Computed values

| formula | space group | system | experiment | functional | remark | average volume per atom [Å³ per atom] |
|---|---|---|---|---|---|---|
| orthorhombic NaOH | - | - | NaOH (P21/m): volume = 10.98 Å³/atom (diffraction) | GGA-PBE | - | 11.2 |
| Si3GeSn2 | Imm2 | - | - | PBE+D3(BJ) | - | 25.2 |
| Au2S | Pn-3m, #224 | - | volume = 21.09 Å³/atom (diffraction) | GGA-PBE | doubtful | 25.1 |
| Ti3VO8 | Cm, #8 | - | - | GGA-PBE | - | 12.1 |
| Si2GeO6 | C222, #21 | +0.75% equibiaxial strain in (001) | - | SevenNet-l3i5 (machine-learned potential) | - | 15.0 |
| Nb3Ru2Al7 | Fmmm, #69 | -1% equibiaxial strain in (100) | - | MACE-MPA-0 (machine-learned potential) | - | 15.6 |
| YNi2Si2 | I4/mmm, #139 | under uniaxial strain of -0.8% in the [100] direction | unstrained YNi2Si2 (I4/mmm): volume = 14.97 Å³/atom (diffraction) | GGA-PBEsol | - | 14.5 |
| ZrTiO4 | Cm | -0.8% uniaxial strain along [010] | - | GGA-PBEsol | - | 13.3 |